First-principles data

A (010)-oriented surface of Ga2O7V2 [C2/m] (8.5 Å thick film) was studied in DFT-LDA, where its work function equals 4.94 eV.
Within hybrid DFT (HSE06), the (10-11) surface of Mg2YAs2 [P-3m1] (13.1 Å film) is found to have a work function of 2.33 eV.
A sheet of Pd2Te2SeS was studied in optB88-vdW (remark: doubtful), where its work function equals 6.06 eV.
Within hybrid DFT (HSE06), the (110) surface of MnP-type IrSi [Pnma] (8.4 Å film) is found to have a work function of 4.87 eV. Measurements on IrSi (Pnma) find a work function of 5.08 eV (photoemission in UHV).
The (110) surface of Fe2CoNi [Pmmm] (6.1 Å film) was studied in vdW-DF2, where its work function equals 4.84 eV.
Within DFT (PBEsol), the (0001) surface of Ag3Sn [P63/mmc] (9.5 Å film) (remark: doubtful) is found to have a work function of 4.45 eV.
A (001)-oriented surface of BaRuY3 [Pmma] (6.6 Å thick film) was studied in r2SCAN+SOC, where its work function equals 2.65 eV.
A (001)-oriented surface of Ge2NY4 [I4/mmm] (15.1 Å thick film) was studied in DFT (r2SCAN), where its work function equals 2.70 eV.
A (010)-oriented surface of Pd11V [Cmmm] (17.4 Å thick film) was studied in r2SCAN+SOC, where its work function equals 4.93 eV.
A (010) film of copper germanium telluride (slab thickness of about 13 Å) was studied in vdW-DF-C09, where its work function equals 4.58 eV.
A (110)-oriented surface of IrY5Zn4 [P4/mmm] (4.9 Å thick film) was studied in DFT (r2SCAN), where its work function equals 3.26 eV.
Within DFT (PBEsol), a (001) film of Mn6MoTi5 (approx. thickness: 12 Å, orientation: {110} (parent cubic basis), substitution: Nb for outermost Ti) is found to have a work function of 4.63 eV.
Within HISS, the (101) surface of Rh5Zn4Si [P4/mmm] (5.8 Å film) is found to have a work function of 4.24 eV.
Within hybrid DFT (HSE06), a (110) film of SbScSe (~11 Å thick, indexed on the ordered crystal's axes, outermost Sc replaced by Y) is found to have a work function of 3.32 eV.
The (11-20) surface of BaPdZnAl [R3m] (8.7 Å film) was studied in r2SCAN+SOC, where its work function equals 2.60 eV.
A (010) film of AuCa2Pd (thickness ≈ 9 Å, indices referred to the ordered cell) was studied in HISS+SOC, where its work function equals 3.00 eV.
Within DFT (r2SCAN), a (110)-oriented surface of Ir5Mo4V [P4/mmm] (7.7 Å thick film) is found to have a work function of 4.73 eV.
A (101)-oriented surface of Ba2CaCu2O6Zn [P4/mmm] (11.0 Å thick film) was studied in DFT (PBEsol) (remark: doubtful), where its work function equals 3.47 eV.
A (110)-oriented surface of BeSb2Sn [I-42d] (19.2 Å thick film) was studied in rev-vdW-DF2 (remark: doubtful), where its work function equals 4.66 eV.
Within HSE12s, a (10-11) film of MoTa6 (approx. thickness: 8 Å, orientation: {653} (parent cubic basis), substitution: V for outermost Ta) (remark: doubtful: this k-mesh is coarse for a metal) is found to have a work function of 4.09 eV.
Within WC, a (001)-oriented surface of Au5Pd4Sc [P-1] (6.1 Å thick film) is found to have a work function of 5.08 eV.
Within v2-sregTM, a sheet of IrSe4Sn [C2/m] (1L nanosheet) is found to have a work function of 5.89 eV.
The (001) surface of Ni4Al [I4/m] (7.1 Å film) was studied in DFT (PBEsol), where its work function equals 4.90 eV.
A (110)-oriented surface of AlCr [Imma] (6.1 Å thick film) was studied in PBEsol+SOC (remark: doubtful), where its work function equals 4.23 eV.